DFT results

Task: estimate the r2SCANh result for Pb3Mg3S2Se4 (space group Cm).
Answer: calculated E_g (direct) 1.974 eV

Task: estimate the hybrid DFT (HSE06) result for Ba1 Ca3 Sr2 (space group #123).
Answer: calculated electronic band gap 0.00 eV

Task: estimate the DFT (r2SCAN) result for Ir1 Mn4 Ta5 (space group #123) (-1.2% strain applied along the [110] axis) (remark: doubtful: the average over energy may be far from the value at the Fermi level itself, and can even change the other way).
Answer: density of states within about 0.2 eV of the Fermi energy 0.583 states/eV per atom

Task: estimate the DFT (LDA) result for Co1 Ni1 Ru2 Si4 (space group #65) (+1.5% (010) biaxial strain) (remark: doubtful: the average over energy may be far from the value at the Fermi level itself, and can even change the other way).
Answer: density of states within about 0.2 eV of the Fermi energy 0.653 states/eV per atom

Q: What does DFT (r2SCAN) give for CoMn2TaO6 (space group P1)?
A: The magnetization M is 0.20 μB per atom.

Task: estimate the r2SCAN+D3(BJ) result for Zn4STe3 (space group P-43m).
Answer: volume 25.5 Å3/atom

Task: estimate the r2SCAN+rVV10 result for Al5 Cu1 Ti4 (space group #123).
Answer: density of states within about 0.2 eV of the Fermi energy 0.653 states/eV per atom

Q: What does HSE06+D3(BJ) give for C8H9NSe (space group #2) (P = 1 GPa)?
A: The lowest zone-center optical phonon frequency (negative if imaginary) is 53.60 1/cm.

Task: estimate the DFT (PBEsol) result for Mn1 Ni1 Pt6 Re1 (space group #42) (remark: doubtful).
Answer: volume 14.1 Å3/atom

Task: estimate the DFT (r2SCAN) result for Ag1 Cs1 O1 (space group #139).
Answer: Hill-averaged shear modulus G_H 9.23 GPa, modulus of elasticity (Hill average) 24.64 GPa, C11 40.83 GPa, C12 17.50 GPa and C13 15.00 GPa

Task: estimate the vdW-DF-C09 result for AgGaGeSe4 (space group I-4).
Answer: volume 25.3 Å3/atom

Q: What does DFT (PBEsol) give for Ni3 Pb1 (space group #221) (in the unit cell of Pd3Pb) (remark: doubtful)?
A: The reflectivity at 589 nm is 48.64 %, the refractive index at 589 nm is 2.604, the k (589 nm) is 2.700, the refractive index at 193 nm is 0.925 and the k (193 nm) is 1.914.

Task: estimate the SCAN+rVV10 result for Ag1 Al1 Hf1 Se4 (space group #82) (remark: doubtful: it includes the strain energy of another functional's geometry).
Answer: ΔH_f -0.86 eV atom⁻¹

Task: estimate the MACE-MPA-0 (machine-learned potential) result for Fe2Co2Cu5Au3 (space group Cm) (-1% biaxial strain in the (001) plane).
Answer: volume 13.5 Å3/atom

Task: estimate the TASK result for LiSiNO (space group Pmmn) (remark: doubtful).
Answer: hole conductivity effective mass (directional harmonic mean) 0.665 m₀

Q: What does DFT (r2SCAN) give for Ga4 Hf1 Ti2 (space group #71) (P = 4 GPa)?
A: The density of states within about 0.2 eV of the Fermi energy is 0.423 states/eV per atom.

Task: estimate the r2SCAN+SOC result for MgAg5 (space group C2/m).
Answer: density of states within about 0.2 eV of the Fermi energy 0.256 states/eV per atom

Q: What does DFT (PBEsol) give for ilmenite LiNbO3?
A: The calculated electronic band gap is 3.96 eV.
As measured, LiNbO3 (trigonal, R3c) has a band gap of 4.2 eV (single crystal).

Task: estimate the DFT (PBEsol) result for ordered Ti1.5Hf1.5V (space group #71) (P = 8 GPa).
Answer: volume 16.3 Å3/atom

Q: What does MACE-MPA-0+D3(BJ) (machine-learned potential) give for Au2 Ca3 Mg2 P4 (space group #164)?
A: The ΔH_f is -0.95 eV atom⁻¹.

Task: estimate the DFT (r2SCAN) result for Mn1 Na1 Sb2 (space group #129).
Answer: magnetization M 0.00 μB per atom

Q: What does r2SCAN+D3(BJ) give for C3H6N8 (space group #2) (P = 2 GPa) (remark: doubtful)?
A: The hole conductivity effective mass (directional harmonic mean) is 3.221 m₀.

Q: What does r2SCAN+D3(BJ)-ATM give for C18H8N4O2 (space group #12)?
A: The volume is 9.7 Å3/atom.
In the lab, C18H8N4O2 (C2/m) shows a volume of 10.04 Å³/atom (296 K, diffraction).

Task: estimate the PET-MAD-S 1.6 (machine-learned potential) result for Ba2 Hf1 Se4 (space group #139) (remark: without LO-TO splitting).
Answer: highest phonon wavenumber at q = 0 (without LO–TO splitting) 220 1/cm

Q: What does r2SCAN+D3(BJ) give for Ge3 La3 Ru2 (space group #12) (+1% (010) biaxial strain)?
A: The volume is 23.5 Å3/atom.

Task: estimate the PET-OMat-S (machine-learned potential) result for ordered Zn2PdGa0.5Al0.5 (space group #187).
Answer: bulk modulus B 102 GPa

Task: estimate the PET-OMat-S (machine-learned potential) result for Al4 Co1 Ni1 Rh2 (space group #99) (remark: without LO-TO splitting).
Answer: highest phonon wavenumber at q = 0 (without LO–TO splitting) 399 1/cm

Q: What does PET-OMat-S (machine-learned potential) give for Al1 N1 V2 (space group #194)?
A: The ΔH_f is -0.81 eV atom⁻¹.

Task: estimate the DFT (PBEsol) result for Au1 O2 Pt1 (space group #10).
Answer: volume 14.0 Å3/atom

Q: What does DFT (r2SCAN) give for Co1 Cr1 F6 (space group #148)?
A: The ΔH_f is -2.61 eV atom⁻¹.

Q: What does DFT (r2SCAN) give for Heusler FeCo2Ge (space group Fm-3m) (+2% biaxial strain in the (001) plane)?
A: The density of states within about 0.2 eV of the Fermi energy is 0.156 states/eV per atom, the mean Fermi velocity ⟨v_F⟩ is 9.739 10⁵ m/s, the spin polarisation near the Fermi level is 96.21 %, the maximum local spin moment is 3.108 μ_B, the E(ε) − E(0) is 7.839 meV/atom and the mean in-plane normal stress in the tension-positive convention is 5.399 GPa.

Task: estimate the DFT (r2SCAN) result for V6Cu3Ag (space group Amm2) (-2% biaxial strain in the (100) plane).
Answer: unit cell dimension a 4.367 Å, b lattice parameter 4.215 Å, c 13.94 Å, mass per unit volume 7.820 g/cm3, average nearest-neighbor distance 2.500 Å and minimum distance from Ag to its nearest neighbors 2.503 Å